| formula | space group | system | theory | remark | volume [Å3/atom] | expt. |
|---|---|---|---|---|---|---|
| BC8 C | - | - | PBEsol | - | 5.5 | C (Fd-3m): volume = 5.67 Å³/atom (diffraction) |
| GeNi3Pd3Si2 | Pm, no. 6 | - | MACE-MPA-0 (machine-learned potential) | - | 13.2 | - |
| rock-salt GeSe | - | - | PBE | - | 22.7 | GeSe (Pnma): volume = 22.91 Å³/atom (diffraction) |
| In2LiPd | Fm-3m, no. 225 | - | PBE | - | 18.3 | - |
| Al2O6ScY | P-3m1, no. 164 | - | PBE | - | 11.3 | - |
| NiAs-type CoS | P63/mmc, no. 194 | - | PET-OMat-S (machine-learned potential) | - | 12.5 | volume = 12.66 Å³/atom (diffraction) |
| Ca2O6SnTi | P4/mmm, no. 123 | - | PBEsol | - | 12.2 | - |
| MoW | Cmmm, no. 65 | +1% uniaxial strain along [001] | PBEsol | - | 15.6 | - |
| Mn2Al2PbGe | P4mm | - | MACE-MPA-0 (machine-learned potential) | - | 16.9 | - |
| rock-salt YSb | Fm-3m | - | PBEsol | - | 28.6 | volume = 29.28 Å³/atom (diffraction) |
| BaIrO4Sr | I4mm, no. 107 | +0.8% biaxial strain in the (001) plane | PBEsol | - | 14.5 | - |
| AgMgTlZr | F-43m, no. 216 | - | PBE | - | 21.2 | - |
| Cl2Sr | Pnnm, no. 58 | - | r2SCAN | - | 32.9 | Cl2Sr (Fm-3m): volume = 28.30 Å³/atom (diffraction) |
| CoFe2Ni | P4/mmm, no. 123 | - | LDA | - | 10.1 | - |
| Ag2SSe | R-3m, no. 166 | - | PET-OMat-S (machine-learned potential) | - | 19.6 | - |
| Sb4Ta3Zr3 | Amm2, no. 38 | - | PBE | - | 21.3 | - |
| MnSb | Cmcm, no. 63 | - | PET-OMat-S (machine-learned potential) | doubtful | 20.1 | MnSb (P63/mmc): volume = 21.26 Å³/atom (diffraction) |
| CaGaHSn | P3m1, no. 156 | - | LDA | - | 18.9 | volume = 20.68 Å³/atom (diffraction) |
| GeO8Si3 | C2, no. 5 | +1.2% biaxial strain in the (001) plane | r2SCAN | - | 14.8 | - |
| Nb4Ru5Ti | P4/mmm, no. 123 | - | r2SCAN | - | 15.5 | - |
| C49 Si2Ti | Cmcm, no. 63 | +1.5% uniaxial strain along [010] | PBEsol | - | 14.1 | unstrained Si2Ti (Fddd): volume = 14.14 Å³/atom (diffraction) |
| Co8IrTa2Ti | Cm, no. 8 | -1% biaxial strain in the (001) plane | PBE | - | 12.1 | - |
| Se4SnTi | P-3m1, no. 164 | - | PBE+D3(BJ) | - | 23.2 | - |
| C2N3Ti3V2 | R3m, no. 160 | - | PET-OMat-S (machine-learned potential) | - | 9.4 | - |